Computed values

- CsK2Sb in Fm-3m: r2SCAN meta-GGA volume per atom 40.4 Å3/atom
- PtS in P42/mmc, at 5 GPa: GGA-PBEsol volume per atom 17.7 Å3/atom; vs experimental value: PtS (P42/mmc) at ambient pressure: volume = 18.36 Å³/atom (diffraction)
- Sn₂GeSi in P4̄m2: GFN1-xTB (tight binding) volume per atom 27.9 Å3/atom
- bcc Na, at 8 GPa: PET-OMAD-S (machine-learned potential) volume per atom 23.0 Å3/atom; vs experimental value: Na (Im-3m) at ambient pressure: volume = 39.49 Å³/atom (293 K, diffraction)
- HgZnAs in F-43m: r2SCAN meta-GGA volume per atom 22.5 Å3/atom
- B2 CoAl: GGA-PBE volume per atom 11.6 Å3/atom
- AlB2-type MgB₂ in P6/mmm: r2SCAN meta-GGA volume per atom 9.5 Å3/atom; vs experimental value: volume = 9.68 Å³/atom (diffraction)
- rock salt NbC: DFT-LDA volume per atom 11.0 Å3/atom; vs experimental value: volume = 11.16 Å³/atom (diffraction)
- ZnO in Cmc2₁: GGA-PBE volume per atom 12.4 Å3/atom; vs experimental value: ZnO (P63mc): volume = 11.90 Å³/atom (298 K, diffraction)
- GaAl₂P₃ in P3m1: PET-MAD-S 1.6 (machine-learned potential) volume per atom 20.4 Å3/atom
- Mo: GGA-PBE volume per atom 15.8 Å3/atom; vs experimental value: volume = 15.58 Å³/atom (diffraction)
- alpha-Sn: DFT-LDA volume per atom 34.3 Å3/atom; vs experimental value: volume = 34.19 Å³/atom (diffraction)
- MgZn₂S₃ in I4̄m2: PET-OMat-S (machine-learned potential) volume per atom 21.1 Å3/atom
- Al3BP4 in P-43m: PET-OMAD-S (machine-learned potential) volume per atom 18.0 Å3/atom
- AuGa₂ in Fm3̄m: GGA-PBEsol volume per atom 18.8 Å3/atom; vs experimental value: volume = 18.57 Å³/atom (diffraction)
- K₂NiF₆ in Fm3̄m: MACE-MPA-0 (machine-learned potential) volume per atom 16.4 Å3/atom